cubic K2SnBr6 (Fm-3m) (lattice fixed to that of K2SeBr6) was studied in r2SCAN, where its mean nearest-neighbor separation equals 2.852 Å and its mean distance between the tin site and the 6 closest atoms equals 2.607 Å.
W2MoGe3Si3 (Cm) (+1.5% biaxial strain parallel to (001)) was studied in PBE, where its volume equals 14.9 Å³/atom.
BiGaO3 (C2/m) was studied in MACE-MPA-0 (machine-learned potential), where its G_Hill equals 31.39 GPa, its polycrystalline Young's modulus (Hill) equals 85.23 GPa, its Poisson's ratio (Voigt–Reuss–Hill average) equals 0.358, its polycrystalline longitudinal sound velocity equals 4.421 km/s, its vt (polycrystal) equals 2.080 km/s and its θD from the mean sound velocity equals 282.9 K.
Within optB88-vdW, intermetallic CsAu (Pm-3m) (-2.25% axial strain in the [111] direction) is found to have a volume of 37.0 Å³/atom. In the lab, unstrained CsAu (Pm-3m) shows a volume of 38.71 Å³/atom (diffraction).
Within MACE-MPA-0 (machine-learned potential), hafnium tungsten oxide (HfWO4) (P4/mmm) (+1.5% axial strain in the [001] direction) is found to have a volume of 10.9 Å³/atom.
Within revPBE, intermetallic Ta2Co (I4/mcm) is found to have a density of states N(E) averaged over approximately EF ± 0.2 eV of 0.878 states/eV per atom.
B2 WMo was studied in PBEsol, where its density of states N(E) averaged over approximately EF ± 0.2 eV equals 0.519 states/eV per atom, its average Fermi velocity equals 6.433 10⁵ m/s, its G_Hill equals 142.8 GPa, its polycrystalline Young's modulus (Hill) equals 370.3 GPa, its elastic modulus C11 equals 525.8 GPa and its elastic modulus C12 equals 192.6 GPa.
strontium aluminum tantalum oxide (Sr2AlTaO6) (P4/mmm) was studied in r2SCAN, where its volume equals 12.1 Å³/atom.
PbSe2O5 (P2_1/c) was studied in HSE06@PBE, where its calculated bandgap energy equals 4.48 eV.
BVCSi (R3m) was studied in r2SCAN+rVV10 (remark: doubtful: it includes the strain energy of another functional's geometry), where its formation enthalpy equals -0.01 eV/atom.
Within PBEsol, tungsten carbide (W2C) (Pbcn) (+2.4% axial strain in the [001] direction) is found to have an a-axis lattice constant of 4.667 Å, a unit cell dimension b of 6.021 Å, a cell parameter along the c axis of 5.306 Å, a mass per unit volume of 16.91 g/cm³, a mean nearest-neighbor separation of 2.100 Å and a minimum first-shell coordination distance d_min of W of 2.100 Å. In experiments on W2C (Pbcn), a = 4.719, b = 6.017, c = 5.181 Å (single crystal, single-crystal X-ray diffraction, on the paper's own axes). In experiments on unstrained W2C (hexagonal close-packed, P63/mmc), the density is 17.2 g/cm³ (directly measured density).
CuGaO2 (P63/mmc) (on the lattice of CuInO2) was studied in PBEsol, where its mean nearest-neighbor separation equals 1.959 Å and its mean distance between the gallium site and the 6 closest atoms equals 2.147 Å.
Within LDA, Hf3Ge3N8 (R3) (remark: doubtful: it includes the strain energy of another functional's geometry) is found to have a formation enthalpy of -0.91 eV/atom.
gallium aluminum phosphide (GaAlP2) (Pmc2_1) was studied in PBEsol, where its harmonic mean of the directional hole effective masses equals 0.344 mₑ.
Within PBE, Zn2SnGeO6 (R3) (+1% biaxial strain parallel to (0001)) is found to have an a-axis lattice constant of 5.267 Å, a cell parameter along the c axis of 13.65 Å, a mass per unit volume of 6.352 g/cm³, a mean nearest-neighbor separation of 1.975 Å, a minimum first-shell coordination distance d_min of O of 1.922 Å and a maximum distance from O to its first-shell neighbors of 2.347 Å.
TaNbMo2Co8 (P3m1) (-1% uniaxial strain along [1-100]) was studied in MACE-MPA-0 (machine-learned potential), where its volume equals 12.5 Å³/atom.